First-principles data

According to DFT (r2SCAN), a titanium-for-niobium substitution (Ti(Nb)) in SrAlNbO5 (strontium aluminum niobium oxide) (No. 15) (1/4 substitution) has a ΔE_sub of 1.86 eV.
At the DFT (r2SCAN) level, AgGaOS (No. 14) shows an a of 9.352 Å, a cell length b of 5.387 Å, a c of 5.930 Å, a mass density of 5.101 g/cc, an avg. NN distance r_NN of 2.096 Å and a cell angle beta (conventional cell) of 100.5 °.
At the hybrid DFT (HSE06) level, an iodine-for-selenium substitution (I(Se)) (site 3 of 3) in a sheet of VPtSe3Te (x_I = 5.56%) shows a total spin moment m_s of the cell of 5.017 μB and a highest spin moment of any atom of 1.409 μB.
According to DFT (LDA), the (100) facet of Ag-Cu compound Ag3Cu4 (No. 139) (7.1 Å thick film) has a work function Φ of 4.45 eV.
Experiment gives C4N2H12Cl (P21/c) a volume of 8.97 Å³/atom (100 K, diffraction). At the DFT (r2SCAN) level, C4N2H12Cl (No. 14) shows a mean atomic volume of 8.6 Å3/atom.
At the DFT (PBEsol) level, the (100) facet of Ag-Cu compound Ag3Cu (No. 129) (8.5 Å thick film) shows a surface formation energy of 1.32 J/m².
According to DFT (r2SCAN), SmRu2Ge2 (I4/mmm) has a magnetic moment per atom of 1.14 μB/atom.
According to DFT (r2SCAN), a neutral missing hafnium atom (v(Hf)) in a sheet of HfZrNbS6 (hafnium zirconium niobium sulfide) (36-site supercell, all Δμ = 0 relative to the elemental phases) has an energy of formation of 4.83 eV.